{"compound": "TiCu2", "space_group": "Cmcm, No. 63", "system": "+0.75% axial strain in the [001] direction", "method": "DFT-PBEsol", "calculated E_gap [eV]": 0.00}
{"compound": "InBiSe2", "space_group": "C2/c", "method": "DFT (r2SCAN)", "calculated E_gap [eV]": 0.00}
{"compound": "Ir2Ta", "space_group": "Pnma", "method": "hybrid DFT (HSE06)", "calculated E_gap [eV]": 0.00}
{"compound": "In4Te3", "space_group": "Pnnm, No. 58", "system": "biaxially strained by -1.5% in the (100) plane", "method": "DFT-PBEsol", "calculated E_gap [eV]": 0.00, "measured": "unstrained In4Te3 (Pnnm): band gap 0.48 eV"}
{"compound": "Sr2Ti2O5", "space_group": "P4/mmm, No. 123", "method": "hybrid DFT (HSE06)", "calculated E_gap [eV]": 0.00}
{"compound": "MgCdHg2S4", "space_group": "Pmm2", "system": "on the lattice of MgCdHg2Se4", "method": "hybrid DFT (HSE06)", "calculated E_gap [eV]": 1.32}
{"compound": "AgHg2GaSe2S2", "space_group": "P1, No. 1", "system": "at the lattice parameters of AgHg2InSe2S2", "method": "hybrid DFT (HSE06)", "calculated E_gap [eV]": 0.76}
{"compound": "ZnCuAl4O8", "space_group": "F-43m, No. 216", "system": "pressurized to 8 GPa", "method": "N12-SX", "calculated E_gap [eV]": 0.00}
{"compound": "In3Ga3NP4As", "space_group": "P1, No. 1", "system": "biaxially strained by +1.5% in the (010) plane", "method": "hybrid DFT (HSE06)", "calculated E_gap [eV]": 0.86}
{"compound": "Sr2AlTaO6", "space_group": "P4/mmm", "system": "started as P4/mmm (form 1)", "method": "DFT (r2SCAN)", "calculated E_gap [eV]": 3.14}
{"compound": "LiFeI4", "space_group": "P2/m", "system": "spins alternating (100) planes", "method": "HSE03", "remark": "doubtful: a label or description may not fit the structure that was computed", "calculated E_gap [eV]": 0.87}
{"compound": "Ti2Ta2Nb2C3", "space_group": "C2/m, No. 12", "system": "-1.5% axial strain in the [100] direction", "method": "TASK", "calculated E_gap [eV]": 0.00}
{"compound": "CrCo5Cu2", "space_group": "I4/mmm", "method": "hybrid DFT (HSE06)", "remark": "doubtful: the cell isn't fully relaxed", "calculated E_gap [eV]": 0.00}
{"compound": "La6SiPb2", "space_group": "Amm2, No. 38", "method": "hybrid DFT (HSE06)", "calculated E_gap [eV]": 0.00}
{"compound": "Pd2F5", "space_group": "C2/c, No. 15", "method": "BEEF-vdW", "calculated E_gap [eV]": 0.00}
{"compound": "chalcopyrite ZnSiP2", "space_group": "I-42d", "system": "-0.8% biaxial strain in the (110) plane", "method": "GW (G0W0 from r²SCAN)", "calculated E_gap [eV]": 1.97, "measured": "unstrained ZnSiP2 (I-42d): band gap 2.13 eV (77 K, pseudodirect or indirect, weak, E perpendicular to c, possibly defect-related, absorption)"}
{"compound": "HfAsO4F", "space_group": "C2/m", "method": "DFT (r2SCAN)", "calculated E_gap [eV]": 5.34}
{"compound": "Ag3AsO3", "space_group": "R3c, No. 161", "system": "biaxially strained by -0.75% in the (0001) plane", "method": "hybrid DFT (HSE06)", "calculated E_gap [eV]": 2.85}
{"compound": "C10HgMn2O10", "space_group": "P-1", "system": "+3% biaxial strain in the (010) plane", "method": "DFT (r2SCAN)", "calculated E_gap [eV]": 3.08}
{"compound": "PtZr3S6Se2", "space_group": "R-3m, No. 166", "method": "DFT-PBEsol", "remark": "doubtful: the gap is so narrow that the bands may be crossed or inverted", "calculated E_gap [eV]": 0.06}
{"compound": "Pt2TiTeSe5", "space_group": "Cm, No. 8", "system": "at the lattice parameters of Pt2PdTeSe5", "method": "hybrid DFT (HSE06)", "remark": "doubtful: it relaxed to a cell whose proportions differ from the given one's by over 8%", "calculated E_gap [eV]": 0.00}
{"compound": "YAu2Ga2", "space_group": "P4/nmm, No. 129", "system": "at the lattice parameters of YCu2Ga2", "method": "DFT (r2SCAN)", "calculated E_gap [eV]": 0.00}
{"compound": "NiSnBi", "space_group": "R-3m, No. 166", "method": "HISS", "calculated E_gap [eV]": 0.00}
{"compound": "LiLu2NbO6", "space_group": "P21/c, No. 14", "system": "biaxially strained by +1.6% in the (010) plane", "method": "HISS+SOC", "calculated E_gap [eV]": 5.96}